First-principles data

* Ca1 Cu4 Zn2, thin (101)-oriented layer, about 8 Å thick (on the ordered crystal's own axes), with Au for the outermost Cu: DFT (PBEsol) (remark: doubtful) density of states within about 0.2 eV of the Fermi energy 0.346 states/eV per atom
* Cd7 Se1 Te7 Zn1 (space group Cm, #8), P-for-Te substitution (P_Te) (site 3 of 7), 1 in 21: DFT (r2SCAN) cell parameter a 7.854 Å, unit-cell parameter b 4.535 Å, c lattice constant 29.82 Å, average distance from the impurity site to the 4 nearest atoms 2.508 Å, ΔV/V (per-atom volumes) -1.496 %
* Br2 Cl2 Cs2 Pt1 (space group Pmm2, #25), neutral Br vacancy (V_Br), 28-atom cell: DFT (r2SCAN) calculated largest eigenvalue gap in the neighborhood of the Fermi level 1.496 eV, calculated electronic gap between occupied and empty levels 1.496 eV
* Ba1 Ge1 Ir1(100) surface (space group P4/nmm, #129), 6.3 Å film: hybrid DFT (HSE06) E_vac − EF 2.40 eV
* Mg1 Pb1 S2 (space group C2/m, #12): PET-OMat-S (machine-learned potential) wavenumber of the lowest-lying optical phonon at the Brillouin zone centre (negative if imaginary) -55.24 cm⁻¹
* melilite-type Ba₂MgSi₂O₇: SCAN+rVV10 calculated largest eigenvalue gap in the neighborhood of the Fermi level 5.032 eV, calculated electronic gap between occupied and empty levels 5.032 eV [experiment: Ba2MgSi2O7 (phase not stated): band gap 7.44 eV (approximate, host of Eu-doped phosphor, photoluminescence excitation)]
* Pt3CuAl2 (space group P4/mmm): DFT (r2SCAN) cell parameter a 2.848 Å, c lattice constant 10.36 Å
* Cs3GaF6 (space group R-3): PET-MAD-S 1.6 (machine-learned potential) average volume per atom 20.7 Å3/atom [experiment: Cs3GaF6 (Fm-3m): volume 21.08 Å³/atom (diffraction)]
* Cl4 Cs2 O2 Ru1(100) surface (space group I4/mmm, #139), 14.5 Å film: hybrid DFT (HSE06) electron affinity 4.55 eV
* Fe1 N2(010) surface (space group Pnnm, #58), 6.8 Å film: DFT (PBEsol) surface energy per unit area 2.10 J/m2
* Ni7PtAl4 (space group Pm): PET-OMat-S (machine-learned potential) shear modulus (VRH average) 64.37 GPa, Young's modulus (Voigt–Reuss–Hill average) 172.1 GPa, maximum phonon frequency at Γ (simulation cell) 364.8 cm⁻¹, E_mix (ref. Pt₂Al and Ni₂Al, both Pnma) -2.307 meV per atom, Poisson's ratio (Voigt–Reuss–Hill average) 0.337, longitudinal sound velocity vl (polycrystalline) 5.636 km/s
* As1 Ga5 N2 P2 (space group Imm2, #44): PET-MAD-S 1.6+D3(BJ) (machine-learned potential) wavenumber of the lowest-lying optical phonon at the Brillouin zone centre (negative if imaginary) 72.36 cm⁻¹
* Au2 Rh1 Y1(100) surface (space group I4/mmm, #139), 8.0 Å film: DFT (LDA) E_vac − EF 4.24 eV
* Sc3RuGa2Al3 (space group P31m), neutral Ru interstitial, 27-atom cell, from the pure elements: DFT (r2SCAN) formation energy 2.01 eV
* Cd1 K2 S4 Sn1(100) surface (space group C2, #5), 14.2 Å film: hybrid DFT (HSE06) ⟨dNN⟩ 2.606 Å, slab thickness between the outermost nuclei 13.12 Å, min. internuclear distance 2.313 Å
* N1 Ti1, Pd-for-Ti substitution (Pd_Ti), 1 in 27: DFT (r2SCAN) cell parameter a 4.247 Å, average distance from the impurity site to the 6 nearest atoms 2.311 Å, ΔV/V (per-atom volumes) 1.043 %